Computed values

Calculations on chalcopyrite CdSiAs<sub>2</sub> (temperature: 600) with Boltzmann equation in r²SCAN+rVV10 yield a direction-averaged lattice contribution to the thermal conductivity at 600 K from Boltzmann transport theory at the r2SCAN level of 3.25 W/(m K), a minimum principal component of κ<sub>ph</sub>(600 K) from the BTE at the r²SCAN level of 2.98 W/(m K), a κ<sub>L</sub> anisotropy (max/min) at 600 K from the r²SCAN phonon BTE of 1.14 and an average frequency-normalised phonon linewidth at 600 K (Boltzmann transport, r2SCAN) of 2.36 %.
Calculations on CdHg<sub>3</sub>Te<sub>4</sub> [No. 215] (temperature: 300, mass of: Cd, mass: 200.6) with Boltzmann equation in r²SCAN, with Cd's mass set to 200.6 (remark: without scattering by electrons) yield an average lattice thermal conductivity at 300 K (BTE, r2SCAN) with the atomic mass of one element changed of 0.91 W/(m K), a largest eigenvalue of κ<sub>lat</sub> (r2SCAN, phonon BTE, T = 300 K, one element's mass altered) of 0.91 W/(m K), a minimum over directions of the lattice thermal conductivity κ<sub>l</sub> at 300 K from r2SCAN Boltzmann transport with mass substitution on one element of 0.91 W/(m K), a ratio of maximum to minimum directional lattice thermal conductivity at 300 K from the Boltzmann transport equation with r2SCAN and an altered atomic mass for one element of 1.00, a κ<sub>lat</sub> (avg., isotopically pure, 300 K, r2SCAN-BTE, mass of one element modified) of 0.92 W/(m K) and a κ<sub>ph</sub>,a (300 K, r2SCAN BTE, modified mass for one atomic species) of 0.91 W/(m K).
Calculations on MoZnO<sub>4</sub> [No. 13] with rev-vdW-DF2 yield a V/N of 11.0 Å^3/atom. Experimentally, MoZnO4 (P-1) has a volume of 14.27 Å³/atom (diffraction).
With r²SCAN+rVV10, we obtain for In<sub>5</sub>Co<sub>2</sub>Zr<sub>4</sub> [No. 10] a density of 7.96 g/cm³, an energy above the convex hull of competing phases of -5 meV/atom, a cohesive energy of 4.70 eV/atom and a Fermi-level density of states of 0.33 per eV per atom.
With r2SCAN meta-GGA, we obtain for the (10-10) surface of Zn2InGaO5 [P63/mmc] an E<sub>surf</sub> of 1.08 J/m^2.
With r2SCAN meta-GGA, we obtain for Cu<sub>4</sub>Sr<sub>3</sub>As<sub>4</sub> [No. 71] a density of 6.24 g/cm³, an energy above the convex hull of competing phases of 89 meV/atom, a cohesive energy of 3.65 eV/atom and a Fermi-level density of states of 0.14 per eV per atom.
Calculations on Sc3InS6 [R3] with HSE06 hybrid DFT yield a calculated direct band gap of 2.83 eV.
Calculations on Rh<sub>2</sub>Nb [No. 65] with r2SCAN meta-GGA yield a ρ(300 K) of 21.8 uOhm cm.
Calculations on BiBaNa [No. 189] (temperature: 300, mass of: Bi, mass: 72.6) with Boltzmann equation in r²SCAN, with Bi's mass set to 72.6 yield an average lattice thermal conductivity at 300 K (BTE, r2SCAN) with the atomic mass of one element changed of 1.39 W/(m K), a largest eigenvalue of κ<sub>lat</sub> (r2SCAN, phonon BTE, T = 300 K, one element's mass altered) of 1.74 W/(m K), a minimum over directions of the lattice thermal conductivity κ<sub>l</sub> at 300 K from r2SCAN Boltzmann transport with mass substitution on one element of 1.21 W/(m K), a ratio of maximum to minimum directional lattice thermal conductivity at 300 K from the Boltzmann transport equation with r2SCAN and an altered atomic mass for one element of 1.43, a κ<sub>lat</sub> (avg., isotopically pure, 300 K, r2SCAN-BTE, mass of one element modified) of 1.39 W/(m K) and a mean relative phonon linewidth at 300 K (BTE, r2SCAN, one element's mass changed) of 1.93 %.
Calculations on W<sub>2</sub>B [No. 87] with r2SCAN meta-GGA yield a density of 17.08 g/cm³, a cohesive energy of 7.64 eV/atom and a Fermi-level density of states of 0.524 per eV per atom. Experiment gives W2B (γ, tetragonal, I4/mcm) a density of 17.14 g/cm³.
Calculations on the B2 AgLa(110) surface with r2SCAN meta-GGA yield an E<sub>surf</sub> of 0.81 J/m^2.
Calculations on the A15 Mo<sub>3</sub>Ge(100) surface [No. 223] with r2SCAN meta-GGA yield an electron work function of 4.34 eV.
Calculations on CsNb4O5F [P4/mmm] with r2SCAN meta-GGA yield a V/N of 13.8 Å^3/atom.
With r²SCAN+rVV10, we obtain for the Sb<sub>2</sub>AsTe(11-20) surface [No. 166] an E<sub>surf</sub> of 0.29 J/m^2.
With r²SCAN with the coupling to phonons, we obtain for Au2HgIn2Sn [R3m] a r2SCAN Sommerfeld coefficient of 7.98 mJ/(mol K²).
With r2SCAN meta-GGA, we obtain for Al<sub>2</sub>InN<sub>3</sub> [No. 36] a compression modulus of 186 GPa.
With r²SCAN+rVV10, we obtain for Cu<sub>2</sub>AsS<sub>4</sub> [No. 121] an E<sub>p</sub>,mid/E<sub>p</sub>,max of the three principal plasma energies of 1, a total solar absorptance of a smooth, flat surface of 70 %, a daylight transmittance at a film thickness of 10 nm of 69 %, a localised surface plasmon Q factor (−ε<sub>1</sub>/ε<sub>2</sub>) for 633 nm light of 0.00, a reflectivity at 633 nm of 26 % and a reflectance difference between polarizations at 633 nm of 3 points.
Calculations on Ag<sub>5</sub>B<sub>3</sub> [No. 140] with G0W0 from r²SCAN yield a G0W0 quasiparticle lifetime of electrons 2 eV above the Fermi level of 7.7 fs, an electron IMFP at 2 eV (G0W0) of 3.5 nm, an electron IMFP at 5 eV (G0W0) of 1.4 nm, a G0W0 quasiparticle lifetime of holes 2 eV below the Fermi level of 9.1 fs and an inelastic scattering length of holes at 2 eV in the G0W0 approximation of 3.9 nm.
Calculations on the In<sub>5</sub>IrSr(101) surface [No. 123] with r2SCAN meta-GGA yield an electron work function of 2.98 eV.
Calculations on TiAlFeO<sub>5</sub> [No. 36] with Meep, on r²SCAN+U with the gap of HSE06 yield a wire-grid extinction ratio (ER) at λ = 248 nm of 15.9 dB and a 248 nm transmittance as a wire-grid polarizer of 59 %.
With r2SCAN meta-GGA, we obtain for the HfNi<sub>2</sub>Sb(11-20) surface [No. 194] (NM calculation) an E<sub>surf</sub> of 1.70 J/m^2.
Calculations on the NbLi<sub>5</sub>O<sub>5</sub>(110) surface [No. 2] with r2SCAN meta-GGA yield an E<sub>surf</sub> of 0.64 J/m^2.
With Boltzmann equation in r²SCAN, we obtain for ScAsS [No. 11] (temperature: 300) a r2SCAN average phonon linewidth-to-frequency ratio at 300 K of 1.0 % and a relative coherence contribution to the lattice thermal conductivity at 300 K (BTE, r2SCAN) of 1.90 %.
Calculations on V<sub>2</sub>Ca<sub>3</sub>O<sub>7</sub> [No. 36] with Meep, on r²SCAN+U with the gap of HSE06 yield a wire-grid extinction ratio (ER) at λ = 365 nm of 1.5 dB and a 365 nm transmittance as a wire-grid polarizer of 92 %.